compound & symmetry & system & functional & remark & result & experimental value \\
\hline
GaAl$_2$As$_3$ & I$\bar{4}$m2 & +2.4% (110) biaxial strain & DFT-LDA & - & calculated smallest direct gap 1.001 eV & - \\
indium monosulfide & Pnnm & +0.5% (100) biaxial strain & RS-DDH & - & calculated smallest direct gap 2.439 eV & unstrained InS (orthorhombic, Pnnm): smallest direct gap 2.58 eV (single crystal, 10 K, optical absorption) \\
NaSr$_2$O$_6$I & R$\bar{3}$ & - & MN15 & - & calculated smallest direct gap 6.801 eV & - \\
beta-GaSe & P63/mmc & at 0.5 GPa & HSE06+D3(BJ) & - & calculated smallest direct gap 1.886 eV & GaSe (P63/mmc) at ambient pressure: smallest direct gap 1.97 eV (powder, diffuse reflectance) \\
RbIn$_2$TlSe$_4$ & P$\bar{6}$m2 & +2% (10$\bar{1}$0) biaxial strain & HSE & - & calculated smallest direct gap 1.711 eV & - \\
BaMgO2 & P3121 & - & PBEsol+D3 & - & calculated smallest direct gap 3.373 eV & - \\
Rb$_4$SeS$_5$ & Cm & - & r²SCAN & - & calculated smallest direct gap 1.518 eV & - \\
B$_4$P$_2$AsSb & P$\bar{4}$m2 & -4.5% uniaxial strain parallel to [001] & GGA-PBEsol & - & calculated smallest direct gap 0.424 eV & - \\
strontium metatantalate & P4/mmm & - & HSE & - & calculated smallest direct gap 4.182 eV & SrTa2O6 (orthorhombic, Pnma): band gap 4.4 eV \\
Sn$_3$GeO$_8$ & Pmmm & - & evGW@r²SCAN & - & calculated smallest direct gap 3.406 eV & - \\
Zn$_2$AlBiO$_6$ & R3 & - & PBE0 & - & calculated smallest direct gap 3.339 eV & - \\
SnGeSe$_4$ & C2/m & (100) biaxial strain, ε$_∥$ = +1.5%, ε$_⊥$ = 0 & N12-SX & - & calculated smallest direct gap 1.051 eV & - \\
Sc$_2$SeTe$_2$ & R$\bar{3}$m & +0.75% shear deformation between [1$\bar{1}$00] and [11$\bar{2}$0] & HSE & - & calculated smallest direct gap 1.728 eV & - \\
In$_5$GaSb$_6$ & P$\bar{4}$m2 & - & HSE & - & calculated smallest direct gap 0.270 eV & - \\
vacancy-ordered double perovskite rubidium hexachloroplatinate & - & - & HSE06@PBE & - & calculated smallest direct gap 3.245 eV & - \\
Sr$_2$CuInO$_3$S & P4/nmm & - & GW (G₀W₀@r²SCAN) & - & calculated smallest direct gap 1.754 eV & band gap 2.29 eV (powder, diffuse reflectance) \\
CsMgP & P4/nmm & - & DD-r²SCANH & - & calculated smallest direct gap 2.432 eV & - \\
GaAl$_3$BP$_5$ & R3m & -2% (0001) biaxial strain & vdW-DF-cx & - & calculated smallest direct gap 1.111 eV & - \\
TiAuIn & F$\bar{4}$3m & +2% (001) biaxial strain & HSE & - & calculated smallest direct gap 0.954 eV & - \\
La$_2$Te$_2$S & R$\bar{3}$m & - & HSE06+D3(BJ) & - & calculated smallest direct gap 1.517 eV & - \\
Ca$_2$YAuO$_6$ & Fm$\bar{3}$m & - & optPBE-vdW & - & calculated smallest direct gap 1.943 eV & - \\
ZnAlBO4 & I-4 & at 4 GPa & DD-r²SCANH & - & calculated smallest direct gap 8.480 eV & - \\
AlBN$_2$ & Pmc2$_1$ & +1% (001) biaxial strain & GLLB-SC & - & calculated smallest direct gap 6.831 eV & - \\
tetragonal palladium oxide & P4$_2$/mmc & +1% uniaxial strain parallel to [001] & HSE & - & calculated smallest direct gap 0.918 eV; energy relative to the unstrained cell 1.070 meV/atom; uniaxial stress, positive in tension 2.614 GPa & unstrained PdO (P42/mmc): band gap 1.0 eV \\
BaTeF$_6$ & C2/m & - & WC & - & calculated smallest direct gap 4.417 eV & - \\
cesium azide & P4/mmm & - & DD-r²SCANH & - & calculated smallest direct gap 6.918 eV & - \\
Zr$_3$SSe$_5$ & P3m1 & pressure: 2 GPa & evGW@r²SCAN & - & calculated smallest direct gap 1.714 eV & - \\
Sc2InN3 & P-3m1 & at 2 GPa & LDA (VWN) & - & calculated smallest direct gap 1.975 eV & - \\
Ruddlesden–Popper Sr$_3$Ti$_2$O$_7$ & - & +1.5% shear deformation between [100] and [001] & r²SCAN & - & calculated smallest direct gap 2.602 eV & - \\
Cs$_2$Na$_3$LiF$_6$ & C2 & - & HSE & - & calculated smallest direct gap 8.124 eV & - \\
BaPbWO$_6$ & P312 & - & HSE & - & calculated smallest direct gap 2.794 eV; shear modulus (Hill average) 28.95 GPa; Young's modulus (Hill average) 77.62 GPa; elastic constant C11 177.0 GPa; elastic constant C12 108.3 GPa; elastic constant C13 43.11 GPa & - \\
TiRuCoGa & F$\bar{4}$3m & pressure: 2 GPa & HSE & doubtful & calculated smallest direct gap 0.459 eV & - \\